Computed values

[r2SCAN meta-GGA] HfZrCN [R3m]: calculated band gap = 0.00 eV
[HSE06 hybrid DFT] monoclinic AsTe₂ [No. 12]: calculated band gap = 0.00 eV
[HSE06 hybrid DFT] orthorhombic AgCu₂PS₄ [No. 31]: calculated band gap = 2.43 eV
[HSE06 hybrid DFT] Ruddlesden-Popper Ca₃O₇Ti₂: calculated band gap = 4.09 eV; vs measured: band gap 3.94 eV (single crystal, 300 K, optical absorption)
[r2SCAN meta-GGA] orthorhombic MgNi₂Si₂ [No. 63]: calculated band gap = 0.00 eV
[r2SCAN meta-GGA] La2TcN3 [Immm]: calculated band gap = 0.00 eV
[HSE06 hybrid DFT] orthorhombic CsCuSe₄Tb₂ [No. 63] (remark: 4f levels left out): calculated band gap = 1.75 eV
[r2SCAN meta-GGA] YFe8In4 [I4/mmm]: calculated band gap = 0.00 eV